First-principles data

MACE-MPA-0 (machine-learned potential) predicts that Ir2Cu in I4/mcm, no. 140 has a heat of formation of 0.41 eV/atom.
DFT-PBEsol predicts that Ba2FeNbO6 in P4/mmm, no. 123 (+0.75% biaxial strain in the (001) plane) has an a of 4.023 Å, a lattice parameter c of 8.200 Å, a ρ_calc of 6.499 g/cm3, an average distance from each atom to its closest neighbor of 2.144 Å, a minimum first-shell coordination distance d_min of O of 1.956 Å and a maximum distance from O to its first-shell neighbors of 2.144 Å.
r2SCAN+rVV10 predicts that HfSeS in P-3m1, no. 164 (-1.5% biaxial strain in the (0001) plane) has a directionally averaged hole effective mass (harmonic mean) of 0.271 mₑ, an E_strain of 5.624 meV atom⁻¹ and an average in-plane stress (tensile positive) of -2.586 GPa.
DFT-PBEsol gives ordered Hf0.5Ti0.5O2 in P2_1, no. 4 (+0.5% uniaxial strain along [100]) (remark: doubtful) a directionally averaged hole effective mass (harmonic mean) of 2.631 mₑ.
rSCAN predicts that In3P2As in P3m1, no. 156 has an average electron effective mass of 0.05 mₑ.
LAK predicts that SnSi4CGe4 in R3m, no. 160 (at 9 GPa) has an atomic volume of 19.4 A^3/atom.
DFT-PBE predicts that ordered Cd0.5Hg0.5S in P-4m2, no. 115 (-1.5% biaxial strain in the (001) plane) has a lowest Γ-point phonon frequency excluding acoustic modes (imaginary reported as negative) of 33.83 cm⁻¹.
DFT-HSE06 predicts that AgSbSe2 in P3m1, no. 156 has a theoretical minimum vertical band gap of 0.779 eV.
DFT-r2SCAN gives Fe2Al2As2O9 in Pbam a maximum spin magnetic moment on a single atom of 4.130 Bohr magnetons.
DFT-PBE gives RbCaBr2I in Pmma, no. 51 an atomic volume of 41.0 A^3/atom.
HSEsol predicts that PbZn2S2Se in P3m1 has a theoretical minimum vertical band gap of 1.361 eV.
When ZnTe (P63mc) is measured, the band gap is 2.3 eV (nanostructure, micro-photoluminescence of single nanowires at room temperature). DFT-HSE06 predicts that wurtzite ZnTe in P63mc (+0.8% biaxial strain in the (0001) plane) has a theoretical minimum vertical band gap of 1.736 eV.
MACE-MPA-0 (machine-learned potential) predicts that LuScSi2O7 in C2 has a bulk modulus B of 153 GPa.
HSE06@PBE predicts that ordered Mg0.5Cd0.25Zn0.25S in Pm, no. 6 has a theoretical minimum vertical band gap of 3.159 eV.
In the lab, WSeS (alloy, P63/mmc) shows an optical gap of 1.77 eV (1 layer, micro-photoluminescence peak). HSE06@PBE gives WSeS in Cm, no. 8 (-1% biaxial strain in the (001) plane) a theoretical minimum vertical band gap of 2.014 eV.
DFT-PBE gives Ti4CN3 in Cmmm (+3.6% uniaxial strain along [001], other dimensions held) an average distance from each atom to its closest neighbor of 2.133 Å, a minimum first-shell coordination distance d_min of N of 2.137 Å and a maximum distance from N to its first-shell neighbors of 2.185 Å.